First-principles data

Crystal & Symmetry & Case & Method & Remark & Result & lab value \\
\hline
Ba2AgCuTe2F2 & P-4m2, tetragonal & at 1 GPa & M06-2X & - & calculated direct gap E$_g$,dir 5.132 eV & - \\
Be$_2$HgZnTe$_4$ & No. 156 & - & PBEsol+U & - & harmonic mean of the directional hole effective masses 0.244 m_0; Hill shear modulus 24.19 GPa; Young's modulus (Voigt–Reuss–Hill average) 62.61 GPa; C11 80.39 GPa; C12 32.67 GPa & - \\
AgCuCdGeSe4 & I-4 & - & hybrid DFT (HSE06) & - & calculated band gap 0.83 eV & - \\
NiSn & P63/mmc & - & DFT (r2SCAN) & - & mean atomic volume 17.0 Å3/atom & volume = 18.18 Å³/atom (diffraction) \\
CsKPtH$_2$ & No. 160 & - & hybrid DFT (HSE06) & - & E$_f$ -0.37 eV/atom & - \\
HfPtGa & No. 187 & - & PBEsol+SOC & - & density of states N(E) averaged over approximately E$_F$ ± 0.2 eV 0.537 states/eV per atom; average v$_F$ 4.827 10⁵ m/s & - \\
In$_2$Ga$_2$AlSb$_5$ & No. 44 & - & DFT (PBEsol) & - & Hill shear modulus 25.81 GPa; Young's modulus (Voigt–Reuss–Hill average) 65.60 GPa; Poisson's ratio (Voigt–Reuss–Hill average) 0.271; empirical Vickers hardness estimate 3.897 GPa; polycrystalline longitudinal elastic wave velocity v$_l$ 3.904 km/s; transverse elastic wave velocity in the polycrystal 2.188 km/s & - \\
MgGa2PbN4 & I-42m, tetragonal & - & r2SCANh & - & calculated direct gap E$_g$,dir 1.488 eV & - \\
Sr$_2$ScSbO$_6$ & No. 87 & - & DFT (PBEsol) & - & calculated band gap 3.74 eV & - \\
TaWRu$_3$ & No. 63 & - & DFT (PBEsol) & - & wavenumber of the lowest-lying optical phonon at the Brillouin zone centre (negative if imaginary) -87.64 cm^-1 & - \\
Mg$_2$BC$_2$ & No. 139 & - & DFT (r2SCAN) & doubtful: the cell and its end members may not have kept one structure & ΔH$_{mix}$ relative to Mg$_2$C$_3$ (C2/m) and Mg$_2$B$_3$ (C2/m) -172.7 meV atom⁻¹ & - \\
Ca$_2$SnSe$_2$S & No. 44 & - & DFT (LDA) & - & bulk elastic modulus 60 GPa & - \\